Computed values

crystal & space group & method & theoretical bandgap [eV] & experimental value \\
\hline
Ag2ZnGeTe4 & Pc, No. 7 & HSE06+D3 & 1.18 & - \\
AlSb & Cm, No. 8 & DFT-HSE06 & 0.94 & AlSb (zincblende, F-43m): band gap 1.6 eV (0 K) \\
Ag2GaVO2(AsO4)2 & Pna2_1, No. 33 & DFT-HSE06 & 3.02 & - \\
PbZn2Pt2O8 & Pnnm, No. 58 & DFT-r2SCAN & 0.69 & - \\
KGa3SnP4 & P3m1, No. 156 & DFT-HSE06 & 1.42 & - \\
SrCo2Ga3Al6 & P6/mmm & DFT-r2SCAN & 0.00 & - \\
CuGe3N4 & Aea2, No. 41 & r2SCAN+rVV10 & 0.46 & - \\
spinel CdIn2Se4 & Fd-3m & DFT-HSE06 & 1.14 & CdIn2Se4 (phase not stated): band gap 1.55 eV (298 K) \\
NaPbPt6O8 & Pm-3, No. 200 & DFT-PBEsol & 0.00 & - \\
3R-MoS2 & R3m & DFT-HSE06 & 1.41 & - \\
Li3MnAl3O8 & R-3m, No. 166 & r2SCANh & 4.33 & - \\
Li2SrSiTe4 & P3_121, No. 152 & DFT-HSE06 & 2.19 & - \\
TiNiPt2 & P4/mmm, No. 123 & DFT-r2SCAN & 0.00 & - \\
SnGe2O6 & P4_2/mnm, No. 136 & DD-r2SCANH with spin-orbit coupling & 4.38 & - \\
LiGaSi2As4 & I-42m, No. 121 & DFT-HSE06 & 1.05 & - \\
L12 LaPb3 & Pm-3m & DFT-r2SCAN & 0.00 & band gap 0 eV (a metal, no gap) \\